Formula; Space group; System; experiment; Theory; Calculated band gap [eV]
Pb2Ge6S3Se5; -; nanosheet; -; DFT (PBEsol); 0.92
zinc-blende GeC; -; -; -; GW (G0W0@PBE); 2.23
SiGe3As4O2; P1; -; -; PBE+D3; 0.45
In2SeS; Cm; sheet, 1 layer; -; optB88-vdW; 1.75
Ga2Al3P2As3; Cm, #8; (010) facet, 5.9 Å thick film; -; HSE06@PBE; 0.99
KHS; P21/m, #11; -; -; PBE+D3(BJ); 3.42
K2HgO2; I4/mmm, #139; (100) facet, 7.8 Å thick film; -; revPBE+D3(BJ); 1.24
BeZnO2; P3m1; (11-20) surface, 5.9 Å film; -; PW91; 2.71
LiAuF6; R-3, #148; -; -; DFT (PBEsol); 2.03
In2CuIrSn2; R-3m; -; -; DFT (PBE); 0.00
YAl4GaN6; C2, #5; -; -; PBE0; 4.96
AlN; -; (110) slab, ~11 Å thick, outermost Al replaced by Ga; -; r2SCAN meta-GGA; 2.88
HfNbSe4; P2/m, #10; -; -; DFT (PBE); 0.00
α-cristobalite GeO2; P41212, #92; (001) facet, 5.5 Å thick film; bulk GeO2 (rutile, P42/mnm): optical gap = 5.35 eV (direct-allowed transition); revPBE; 2.37
InScO3; P3m1, #156; (11-20) facet, 6.7 Å thick film; -; r2SCAN meta-GGA; 2.43
HfZrSe4; R-3m, #166; -; -; DFT (PBE); 0.00
Ta2NbVO10; Pm, #6; -; -; PBE0; 3.58
NaLiBi2O6; R32, #155; -; -; LDA (VWN); 0.58
InGaS2; -; nanosheet; -; HSE06@PBE; 3.18
La2WO6; I-42m, #121; -; -; r2SCAN meta-GGA; 4.43
ZrTiSi2; P21/m, #11; -; -; rVV10; 0.00
Ga; Cmce; (010) surface, 7.6 Å film; bulk Ga (Cmce): band gap = 0 eV (a metal, no gap); DFT (PBEsol); 0.00
CdZnW2O8; P2, #3; -; -; PBE0@PBE; 5.40
Ga3AsSb2; Imm2, #44; (010) facet, 12.9 Å thick film; -; PBEsol+D3(BJ); 0.37
ZrTiO4; C2/m; -; ZrTiO4 (alloy, Pbcn): band gap = 3.65 eV (diffuse reflectance at room temperature); r2SCAN meta-GGA; 3.19
Te-I; -; (10-11) facet, 16.0 Å thick film; bulk Te (hexagonal, P3121): band gap = 0.33 eV; DFT (PBE); 0.00
W2MoSi6; Fmmm; (001) surface, 20.4 Å film; -; rVV10; 0.00
WAs2; C2/m, #12; (100) facet, 4.0 Å thick film; -; WC; 0.00
MgIn2TiN4; P-6m2, #187; (11-20) facet, 5.3 Å thick film; -; DFT (PBE); 0.23
Mg5ZnCdSe7; Imm2, #44; -; -; HSE06 hybrid DFT; 1.18
InGaAl6B4As12; P1, #1; -; -; HSE06@PBE; 1.20
rock-salt PbTe; Fm-3m; -; band gap = 0.19 eV (rock salt, 4 K, earlier experiment); B3PW91; 1.74